| Compound | Symmetry | Case | expt. | Method | Remark | Result |
|---|---|---|---|---|---|---|
| La$_{2}$Zr$_{2}$O$_{7}$ | Fd$\bar{3}$m, no. 227 | under uniaxial strain of +0.5% in the [111] direction | - | GGA-PBEsol | - | theoretical band gap 3.9 eV |
| cubic SrSnO$_{3}$ | Pm$\bar{3}$m, no. 221 | under uniaxial strain of -1% in the [111] direction | unstrained SrSnO3 (Pnma): volume 13.13 Å³/atom (diffraction) | rigid-ion Morse (force field) | - | volume 13 Å³ per atom |
| In2Ga3P5 | R3m | - | - | GGA-PBEsol | - | volume 22 Å³ per atom |
| PtPd$_{3}$CuAl$_{3}$ | P4mm, no. 99 | under biaxial strain of -3.6% in the (100) plane, other dimensions fixed | - | SevenNet-0 (machine-learned potential) | - | energy relative to the unstrained cell 42.29 meV/atom; mean in-plane stress, positive in tension -14.64 GPa |
| InGaAlP$_{3}$ | Cm, no. 8 | under biaxial strain of +1.5% in the (100) plane, other dimensions fixed | - | GGA-PBE | - | mean distance to the nearest neighbour 2.428 Å; shortest distance from Ga to its first shell of neighbours 2.402 Å; longest distance from Ga to its first shell of neighbours 2.441 Å |
| ordered HfS$_{1.5}$Se$_{0.5}$ | - | sheet | - | r²SCAN | - | mean distance to the nearest neighbour 2.559 Å; height between the outermost atoms 3.021 Å; lattice constant a 3.670 Å; lattice constant b 6.354 Å; mean distance from the Hf site to its 6 nearest neighbours 2.573 Å |
| ordered Na$_{0.5}$Li$_{0.5}$C | C2/c, no. 15 | - | - | PET-OMat-S (machine-learned potential) | without LO-TO splitting | highest zone-center phonon 1873 cm⁻¹ |
| cubic SrNbO$_{3}$ | - | under uniaxial strain of -0.5% in the [110] direction | - | r²SCAN | - | density of states within about 0.2 eV of the Fermi level 0.247 states/eV per atom |